Simulation summary

c-boron monophosphide
functional: DFT (PBEsol)
volume: 11.8 Å³/atom
experimental value: volume = 11.77 Å³/atom (diffraction)

Ca<sub>2</sub>BiNbO<sub>6</sub> (calcium bismuth niobium oxide) [Amm2]
functional: DFT (r2SCAN)
volume: 21.0 Å³/atom